First-principles data

- Ga₂In₃P₅ in I4̄m2, #119: HSE06 average volume per atom 23.5 Å³ per atom
- In₂SrBa₂AsP₃ in Cm, #8: HSE06 average volume per atom 28.7 Å³ per atom
- CrB in Cmcm, #63: r²SCAN average volume per atom 8.2 Å³ per atom [lab value: volume 8.50 Å³/atom (diffraction)]
- Mn2Al in Fmmm: r²SCAN average volume per atom 11.3 Å³ per atom